{"formula": "CoAu4Zn5", "sg": "P4/mmm", "xc": "DFT (r2SCAN)", "net magnetic moment μ [Bohr magnetons per atom]": 0.00}
{"formula": "YbIr", "sg": "Pm-3m", "xc": "DFT (r2SCAN)", "net magnetic moment μ [Bohr magnetons per atom]": 0.33}
{"formula": "Ba5Ca6", "sg": "Immm", "xc": "DFT (r2SCAN)", "net magnetic moment μ [Bohr magnetons per atom]": 0.01}
{"formula": "MnPt7Ge2", "sg": "I4/mmm", "xc": "DFT (r2SCAN)", "net magnetic moment μ [Bohr magnetons per atom]": 0.00}
{"formula": "MoMnRuAl", "sg": "F-43m", "xc": "DFT (r2SCAN)", "net magnetic moment μ [Bohr magnetons per atom]": 0.00}
{"formula": "WMo2Cr", "sg": "P4/mmm", "xc": "DFT (r2SCAN)", "net magnetic moment μ [Bohr magnetons per atom]": 0.06}
{"formula": "YMo2Fe10", "sg": "Immm", "xc": "DFT (r2SCAN)", "net magnetic moment μ [Bohr magnetons per atom]": 1.78, "expt.": "YMo2Fe10 (alloy, I4/mmm): saturation moment per atom 0.9692 μB (5 K, magnetometry)"}
{"formula": "Ti5RuPd4", "sg": "P4/mmm", "xc": "DFT (r2SCAN)", "net magnetic moment μ [Bohr magnetons per atom]": 0.09}